## Ge2 Pd1 Pt1 (space group Pmn21, orthorhombic)
DFT (PBE) results
V/N: 17.0 Å^3/atom

## ordered BiTe0.5Se0.5 (space group P3m1, trigonal)
PBE+D3(BJ) results
V/N: 31.2 Å^3/atom

## CaGaGeH (space group P3m1), +2% biaxial strain in the (0001) plane
DFT (PBEsol) results
V/N: 17.6 Å^3/atom
measured: unstrained CaGaGeH (P3m1): volume 17.90 Å³/atom (diffraction)

## La1 Na1 O6 Zr2 (space group I-42m, tetragonal)
SevenNet-l3i5+D3(BJ) (machine-learned potential) results
V/N: 13.7 Å^3/atom

## Pb1 Sn1 Te2 (space group Pmma, orthorhombic), (001) in-plane biaxial strain of -1%
optB88-vdW results
V/N: 35.1 Å^3/atom

## kesterite Ag2ZnSiSe4
DFT (PBE) results
V/N: 24.9 Å^3/atom

## Mo1 N2 Ti1 (space group P4/mmm, tetragonal)
DFT (PBE) results
V/N: 9.9 Å^3/atom

## Hf1 Mo1 N2 (space group P-6, hexagonal), [0001] axis strained uniaxially by +2%
MACE-MPA-0 (machine-learned potential) results
V/N: 12.0 Å^3/atom

## Co5 Ir1 (space group C2/m, monoclinic), [100] axis strained uniaxially by +0.5%
SevenNet-0 (machine-learned potential) results
V/N: 11.5 Å^3/atom

## Cr2 Hf1 N4 W1 (space group P3m1, trigonal), (0001) in-plane biaxial strain of -1%
DFT (r2SCAN) results
remark: doubtful
V/N: 9.4 Å^3/atom

## Al2 Y1 (space group Fd-3m, cubic)
DFT (r2SCAN) results
V/N: 20.2 Å^3/atom

## As2 Ga3 P1 (space group P3m1, trigonal)
DFT (PBEsol) results
V/N: 21.8 Å^3/atom

## ordered Zr0.5Ti0.5O2 (space group Pmma, orthorhombic), [010] axis strained uniaxially by -1.5%
rigid-ion Morse (force field) results
V/N: 12.9 Å^3/atom

## ZnHgSTe (space group P4/mmm)
MACE-MPA-0 (machine-learned potential) results
V/N: 23.8 Å^3/atom

## Al1 Ga1 O3 (space group R-3, rhombohedral), [0001] axis strained uniaxially by +1.2%
PET-OMAD-S (machine-learned potential) results
V/N: 9.2 Å^3/atom

## Cu1 Ga1 Se4 Zn2 (space group R3m, rhombohedral), (0001) in-plane biaxial strain of -1%
MACE-MPA-0 (machine-learned potential) results
V/N: 23.4 Å^3/atom

## Cd1 Li2 O4 Si1 (space group C2221, orthorhombic)
MACE-MPA-0 (machine-learned potential) results
V/N: 12.3 Å^3/atom
measured: Cd1 Li2 O4 Si1 (Pnma): volume 11.11 Å³/atom (diffraction)

## In2 Se4 Zn1 (space group I-4, tetragonal)
DFT (r2SCAN) results
V/N: 27.5 Å^3/atom
measured: volume 26.60 Å³/atom (diffraction)

## Ni1 V2 (space group Fm-3m, cubic)
DFT (PBE) results
V/N: 14.5 Å^3/atom

## K2Ag8Te3Se3 (space group Pmm2)
DFT (PBEsol) results
V/N: 24.4 Å^3/atom

## Ba1 O6 Pb1 Sn2 (space group P4/mmm, tetragonal)
DFT (PBEsol) results
V/N: 13.8 Å^3/atom

## wurtzite GaAs (space group P63mc), +3% biaxial strain in the (0001) plane
GFN1-xTB (tight binding) results
V/N: 25.2 Å^3/atom
measured: unstrained GaAs (F-43m): volume 22.59 Å³/atom (diffraction)

## tetragonal YOCl (space group P4/nmm), +1.5% biaxial strain in the (001) plane
MACE-MPA-0 (machine-learned potential) results
V/N: 17.1 Å^3/atom
measured: unstrained YOCl (P4/nmm): volume 16.75 Å³/atom (diffraction)

## Cu1 F4 Na2 (space group P21/c, monoclinic)
DFT (PBEsol) results
V/N: 12.2 Å^3/atom
measured: volume 12.26 Å³/atom (diffraction)

## wurtzite GaP, [11-20] axis strained uniaxially by +2.4%
DFT (PBE) results
V/N: 21.2 Å^3/atom
measured: unstrained GaP (F-43m): volume 20.24 Å³/atom (diffraction)

## Al2 Bi1 La1 O6 (space group R32, rhombohedral), (0001) in-plane biaxial strain of +2%
DFT (r2SCAN) results
V/N: 11.2 Å^3/atom

## La2PtGeO6 (space group R-3)
MACE-MPA-0 (machine-learned potential) results
V/N: 13.3 Å^3/atom

## Si1 Te1 Zr1 (space group P4/nmm, tetragonal), (100) in-plane biaxial strain of -0.5%
PET-OMat-S+D3(BJ) (machine-learned potential) results
V/N: 20.1 Å^3/atom
measured: unstrained Si1 Te1 Zr1 (P4/nmm): volume 21.66 Å³/atom (295 K, diffraction)

## Co2 Fe2 Ni1 (space group R3m, rhombohedral)
MACE-MPA-0 (machine-learned potential) results
V/N: 11.4 Å^3/atom

## NaCl-type MgSe
DFT (PBEsol) results
V/N: 20.2 Å^3/atom

## Nb3 Sn1 (space group Pm-3m, cubic)
DFT (r2SCAN) results
V/N: 18.7 Å^3/atom
measured: Nb3 Sn1 (Pm-3n): volume 18.33 Å³/atom (diffraction)

## MgAlSi (space group P4/nmm)
DFT (PBEsol) results
V/N: 17.8 Å^3/atom